Computed values

| Compound | Symmetry | Case | observed | Theory | Remark | Result |
|---|---|---|---|---|---|---|
| Gd2S3-type scandia | - | (100) slab, slab thickness = 5.6 Å | - | r2SCAN+rVV10 | - | ionization potential (IP) 7.09 eV |
| RuIrCu3Al5 | Cm, No. 8 | - | - | r2SCAN+SOC | doubtful: it includes the strain energy of another functional's geometry | enthalpy of mixing ΔH_mix from the C2/m end members Ir2Cu3Al5 and Ru2Cu3Al5 2.829 meV per atom |
| In4SbSe3 | I4/mmm | (100) surface, 5.9 Å film | - | DFT-HSE06 | - | calculated E_gap 0.00 eV |
| Fe2Al | - | (0001)-oriented slab, around 10 Å thick, {111} surface in the parent cubic setting, substitutional Co on the outermost Fe sites | - | WC | - | near-Fermi-level density of states (DOS, window half-width ≈ 0.2 eV) 0.875 states/eV per atom; spin polarization around the Fermi energy -53.63 %; maximum site-projected spin moment 2.200 Bohr magnetons |
| Ni2Cu4Sn7Sb | Pm | - | - | SOGGA11 | doubtful: it includes the strain energy of another functional's geometry | enthalpy of formation -0.16 eV per atom |
| ordered Mg0.5Zn0.5S | P3m1, No. 156 | Cu-for-Mg substitution (Cu_Mg), 1 out of 9 | - | DFT-r2SCAN | - | unit-cell edge length a 3.882 Å; c-axis lattice parameter 6.382 Å; average distance from the dopant site to its 4 nearest neighbors 2.302 Å; relative change in volume per atom -1.235 % |
| Sc4Li2Al3Ga | Amm2, No. 38 | - | - | GAM | doubtful: it relaxed to a cell whose proportions differ from the given one's by over 8% | enthalpy of formation -0.08 eV per atom |
| La2Hf2O5Se2 | I4/mmm, No. 139 | (101) slab, slab thickness = 8.0 Å | - | DFT-HSE06 | - | surface energy σ 0.91 J m⁻² |
| Hf2GaN | R3m | neutral Ga-on-Hf antisite (site 1 of 2), 28-atom cell, from the pure elements | - | r2SCAN+SOC | - | formation energy 2.78 eV |
| Pt2Pd3Cu | P4/mmm, No. 123 | - | - | DFT-PBEsol | - | near-Fermi-level density of states (DOS, window half-width ≈ 0.4 eV) 1.317 states/eV per atom |
| TiNbW2Al12 | Pmmm, No. 47 | neutral Al vacancy (V_Al) (site 1 of 6), 32-atom supercell, elemental reference states | - | DFT-r2SCAN | - | formation energy 0.90 eV |
| RuPt5 | P4/mmm, No. 123 | (101) slab, slab thickness = 8.0 Å | - | HSE12 | - | calculated E_gap 0.00 eV |
| K4W2OCl10 | Fmmm, No. 69 | - | - | DFT-r2SCAN | - | near-Fermi-level density of states (DOS, window half-width ≈ 0.4 eV) 0.619 states/eV per atom |
| Ca2TiIr3 | P63/mmc, No. 194 | - | - | r2SCAN+SOC | - | near-Fermi-level density of states (DOS, window half-width ≈ 0.4 eV) 0.693 states/eV per atom |
| ZrCuGe | Pnma, No. 62 | Sc-for-Zr substitution (Sc_Zr), 1 out of 8 | - | DFT-HSE06 | - | near-Fermi-level density of states (DOS, window half-width ≈ 0.4 eV) 0.331 states/eV per atom |
| NbW3Mo2 | P4/mmm, No. 123 | Mn-for-W substitution (Mn_W) (next to 8 W), 1 out of 12 | - | DFT-r2SCAN | - | unit-cell edge length a 3.173 Å; c-axis lattice parameter 9.541 Å; average distance from the dopant site to its 8 nearest neighbors 2.747 Å; relative change in volume per atom -0.630 % |
| HfNb4C3 | P63/mmc, No. 194 | N-for-C substitution (N_C) (site 2 of 2), with 16.7% nitrogen | - | AM05 | - | near-Fermi-level density of states (DOS, window half-width ≈ 0.4 eV) 0.615 states/eV per atom |
| ordered Cd0.5Zn0.5S | Pmn21, No. 31 | (100) slab, slab thickness = 7.9 Å | - | MGGAC | - | ionization potential (IP) 6.69 eV |
| NaTl2AlF6 | Fm-3m, No. 225 | Zn-for-Tl substitution (Zn_Tl), 1 out of 8 | - | MS-B86bl | doubtful: it includes the strain energy of another functional's geometry | substitution energy E_sub 2.18 eV |
| alpha-tin | - | (311) slab, d_slab = 7.9 Å, hydrogen termination | - | DFT (LDA) | - | CBM depth below vacuum 3.97 eV |
| Sn2TeS6 | P-31m, No. 162 | 2D form, number of layers: 1 | - | revTPSS | - | calculated E_gap 1.24 eV |
| MoFeRhNi | I-4m2 | (100) surface, 3.6 Å film | - | DFT-PBEsol | - | near-Fermi-level density of states (DOS, window half-width ≈ 0.2 eV) 1.205 states/eV per atom; maximum site-projected spin moment 2.382 Bohr magnetons |
| MgCd2Hg2O5 | C2/m, No. 12 | - | - | MACE-MPA-0 (machine-learned potential) | - | elastic Debye temperature θ_D 261.7 K |
| ZrTiSi4 | Pmma | (100) surface, 3.6 Å film | - | PBEsol+DMFT | - | maximum long-time d-shell magnetic moment in the paramagnetic phase 0.212 Bohr magnetons; max. instantaneous d moment 1.656 Bohr magnetons; effective mass enhancement 1.109 |
| ordered CdS0.2Te0.8 | I-4m2, No. 119 | (100) slab, slab thickness = 4.5 Å | - | HSE12s | doubtful: it includes the strain energy of another functional's geometry | surface energy σ 0.21 J m⁻² |
| Pt2NiCu3 | C2/m, No. 12 | - | - | DFT-PBEsol | - | elastic Debye temperature θ_D 344.1 K |
| VRuCoGa | P4mm, No. 99 | - | - | DFT-PBEsol | - | C12 223.9 GPa; C13 154.4 GPa; C33 281.7 GPa; C44 102.9 GPa; maximum site-projected spin moment 0.646 Bohr magnetons; Voigt-Reuss-Hill Poisson ratio ν_VRH 0.331 |
| Ti2ZnAl3 | Cmmm, No. 65 | (100) slab, slab thickness = 5.8 Å | - | DFT (LDA) | doubtful: it includes the strain energy of another functional's geometry | surface energy σ 2.22 J m⁻² |
| Ag2O3 | Fdd2 | - | volume 12.36 Å³/atom (diffraction) | SevenNet-l3i5 (machine-learned potential) | - | volume per atom 13.3 A^3/atom |
| FeCo2PtN | P4/mmm, No. 123 | neutral H in an interstitial position (H_i), 30-atom supercell | - | DFT-r2SCAN | - | near-Fermi-level density of states (DOS, window half-width ≈ 0.4 eV) 0.550 states/eV per atom; spin polarization around the Fermi energy -66.49 %; total spin magnetic moment of the cell 38.78 Bohr magnetons; maximum site-projected spin moment 2.910 Bohr magnetons |
| TaCo4Ga3 | I4/mmm, No. 139 | (100) slab, slab thickness = 10.2 Å | - | HISS | - | total magnetic moment per atom 0.61 μB/atom |
| Ta2Ni3 | P4/nmm, No. 129 | Hf-for-Ta substitution (Hf_Ta) (10-fold site), 1 out of 16 | - | DFT-r2SCAN | - | near-Fermi-level density of states (DOS, window half-width ≈ 0.4 eV) 0.454 states/eV per atom |